Simulation summary

Crystal & Symmetry & Case & experiment & Theory & Remark & Computed minimum direct band gap [eV] \\
\hline
ZrSnS2Se2 & Pm & sheet, 2 layers & - & HSE03 & doubtful: the gap is so narrow that the bands may be crossed or inverted & 0.861 \\
(100)-oriented ordered GaP$_{0.5}$As$_{0.5}$ surface & C2/m & 19.7 Å thick film & GaP0.5As0.5 (alloy, F-43m): smallest direct gap = 2.04 eV (polycrystal, 1e+17 carriers per cm³, 300 K, electroreflectance) & PBE+D3 & doubtful: the gap is so narrow that the bands may be crossed or inverted & 0.021 \\
(100)-oriented I$_2$Sr surface & Pnma & 18.9 Å thick film & - & PBE+D4 & - & 3.877 \\
θ-Al2O3 & C2/m & - & Al2O3 (R-3c): band gap = 9.0 eV & MS2 & - & 5.121 \\
GeS$_2$ & P3$_2$21 & - & - & PBEsol & - & 1.816 \\
BiS$_3$Sb & P2$_1$/m & two-dimensional (2D) nanosheet, layer count 2 & - & PBE+D3(BJ) & - & 0.700 \\
chalcopyrite AgGaSe$_2$ & I$\bar{4}$2d & - & band gap = 1.7 eV (optical absorption edge) & PBE0@PBE & - & 1.961 \\
(100)-oriented KLaO$_6$Ti$_2$ surface & I$\bar{4}$2m & 11.1 Å thick film & - & PBE & - & 2.403 \\
(010)-oriented O$_2$Ti-II surface & - & 5.6 Å thick film & bulk O2Ti (anatase, I41/amd): smallest direct gap = 3.98 eV (experiment quoted from earlier work) & HSE06 & - & 4.326 \\
(110)-oriented chalcopyrite P$_2$SnZn surface & I$\bar{4}$2d & 7.9 Å thick film & P2SnZn (chalcopyrite, I-42d): band gap = 1.45 eV (300 K, direct, undoped) & HSE06@PBE & - & 1.780 \\
SnGe3 & R3m & (11-20) surface, 4.2 Å film, hydrogen-capped & - & PBE & - & 1.994 \\
MoSeTe & P6$_3$mc & - & - & PBE0@PBE & - & 2.440 \\